Computed values

MACE-MPA-0 (machine-learned potential) gives In3GaSb4 (Cm) (remark: without LO-TO splitting) a highest phonon wavenumber at q = 0 (without LO–TO splitting) of 189 cm^-1.
DFT (PBE) gives Na6SbBi (P-6m2) (remark: without LO-TO splitting) a highest phonon wavenumber at q = 0 (without LO–TO splitting) of 185 cm^-1.
r2SCAN+D3(BJ)-ATM predicts that Al5InN6 (P31m) (remark: without LO-TO splitting) has a highest phonon wavenumber at q = 0 (without LO–TO splitting) of 782 cm^-1.
SevenNet-0 (machine-learned potential) predicts that Na2PNO6 (Pm) (remark: without LO-TO splitting) has a highest phonon wavenumber at q = 0 (without LO–TO splitting) of 1435 cm^-1.
SevenNet-0 (machine-learned potential) predicts that Li2VNbO6 (R3) (remark: without LO-TO splitting) has a highest phonon wavenumber at q = 0 (without LO–TO splitting) of 809 cm^-1.
DFT (PBEsol) gives GaAlCO (P3m1) (remark: without LO-TO splitting) a highest phonon wavenumber at q = 0 (without LO–TO splitting) of 659 cm^-1.
DFT (PBE) gives Sc2O3 (scandium sesquioxide) (R3m) (remark: without LO-TO splitting) a highest phonon wavenumber at q = 0 (without LO–TO splitting) of 601 cm^-1. Measurements on Sc2O3 (Ia-3) find a highest zone-centre phonon of 669 cm⁻¹ (powder, Raman).
SevenNet-0 (machine-learned potential) predicts that Ba3Ti2SnO9 (Cmmm) (remark: without LO-TO splitting) has a highest phonon wavenumber at q = 0 (without LO–TO splitting) of 678 cm^-1.
DFT (PBE) predicts that Mg2CdZnSe4 (Pm) ([100] axis strained uniaxially by +2%) (remark: without LO-TO splitting) has a highest phonon wavenumber at q = 0 (without LO–TO splitting) of 276 cm^-1.
LDA+U predicts that cubic RbCdF3 (Pm-3m) (remark: without LO-TO splitting) has a highest phonon wavenumber at q = 0 (without LO–TO splitting) of 464 cm^-1.
DFT (PBEsol) predicts that NbGa3 (I4/mmm) (at 10 GPa) (remark: without LO-TO splitting) has a highest phonon wavenumber at q = 0 (without LO–TO splitting) of 279 cm^-1.
DFT (PBEsol) gives Cs2NaAlCl6 (Fm-3m) (remark: without LO-TO splitting) a highest phonon wavenumber at q = 0 (without LO–TO splitting) of 337 cm^-1.
PET-OMat-S (machine-learned potential) predicts that Ca2Ti2MnO8 (C2/m) (+2% (001) biaxial strain, out-of-plane dimension fixed) (remark: without LO-TO splitting) has a highest phonon wavenumber at q = 0 (without LO–TO splitting) of 638 cm^-1.
r2SCAN+D3(BJ) gives WMoS4 (P-6m2) (+1% uniaxial strain along [0001]) (remark: without LO-TO splitting) a highest phonon wavenumber at q = 0 (without LO–TO splitting) of 473 cm^-1.
DFT (PBE) predicts that zinc-blende tin monocarbide (remark: without LO-TO splitting) has a highest phonon wavenumber at q = 0 (without LO–TO splitting) of 536 cm^-1.
DFT (r2SCAN) gives cubic barium silicide (P4_132) (remark: without LO-TO splitting) a highest phonon wavenumber at q = 0 (without LO–TO splitting) of 351 cm^-1. Experimentally, BaSi2 (orthorhombic, Pnma) has a highest zone-centre phonon of 486 cm⁻¹ (film, Raman microscopy).
MACE-MPA-0+D3(BJ) (machine-learned potential) gives KLaHf2O6 (P4/mmm) (under 1.5 GPa) (remark: without LO-TO splitting) a highest phonon wavenumber at q = 0 (without LO–TO splitting) of 797 cm^-1.
MACE-MPA-0 (machine-learned potential) gives Mo10Ge3Si3 (Fmm2) (remark: without LO-TO splitting) a highest phonon wavenumber at q = 0 (without LO–TO splitting) of 387 cm^-1.
MACE-MPA-0 (machine-learned potential) gives TaTiN2 (P-6) (remark: without LO-TO splitting) a highest phonon wavenumber at q = 0 (without LO–TO splitting) of 563 cm^-1.
DFT (LDA) predicts that rock-salt strontium monotelluride (remark: without LO-TO splitting) has a highest phonon wavenumber at q = 0 (without LO–TO splitting) of 125 cm^-1.
DFT (PBE) predicts that TiCrC2 (P4/mmm) (remark: not the ground state; without LO-TO splitting) has a highest phonon wavenumber at q = 0 (without LO–TO splitting) of 707 cm^-1.
MACE-MPA-0 (machine-learned potential) gives Sc2ZrO5 (Cmc21) (remark: without LO-TO splitting) a highest phonon wavenumber at q = 0 (without LO–TO splitting) of 697 cm^-1.
DFT (PBEsol) predicts that Zr2CN (P4/mmm) (remark: without LO-TO splitting) has a highest phonon wavenumber at q = 0 (without LO–TO splitting) of 521 cm^-1.
SevenNet-l3i5+D3(BJ) (machine-learned potential) predicts that Sr2BrI3 (P3m1) (remark: without LO-TO splitting) has a highest phonon wavenumber at q = 0 (without LO–TO splitting) of 135 cm^-1.
r2SCAN+rVV10 predicts that PbSiN2 (P3m1) (remark: without LO-TO splitting) has a highest phonon wavenumber at q = 0 (without LO–TO splitting) of 952 cm^-1.
MACE-MPA-0 (machine-learned potential) gives Pb2TiSnO6 (Pmm2) (remark: without LO-TO splitting) a highest phonon wavenumber at q = 0 (without LO–TO splitting) of 680 cm^-1.
DFT (PBE) predicts that CsCl-type CsI (Pm-3m) (-3.6% biaxial strain in the (110) plane) (remark: without LO-TO splitting) has a highest phonon wavenumber at q = 0 (without LO–TO splitting) of 66 cm^-1. When unstrained CsI (Pm-3m) is measured, the highest zone-centre phonon is 63.7 cm⁻¹ (give or take 1.7).
DFT (PBE) gives K2S (dipotassium monosulfide) (Fm-3m) (remark: without LO-TO splitting) a highest phonon wavenumber at q = 0 (without LO–TO splitting) of 156 cm^-1.
PET-OMat-S (machine-learned potential) predicts that Nb3Ag (Pm-3m) (keeping the Zr3Ag lattice) (remark: without LO-TO splitting) has a highest phonon wavenumber at q = 0 (without LO–TO splitting) of 131 cm^-1.
PET-OMat-S (machine-learned potential) gives HfVSi8C10 (Cm) (remark: without LO-TO splitting) a highest phonon wavenumber at q = 0 (without LO–TO splitting) of 837 cm^-1.
PET-OMAD-S (machine-learned potential) predicts that Na2LiF3 (P-3m1) (-2% equibiaxial strain in (0001)) (remark: without LO-TO splitting) has a highest phonon wavenumber at q = 0 (without LO–TO splitting) of 509 cm^-1.
SevenNet-l3i5 (machine-learned potential) gives BaSrNb2O6 (P4/mmm) (remark: without LO-TO splitting) a highest phonon wavenumber at q = 0 (without LO–TO splitting) of 554 cm^-1.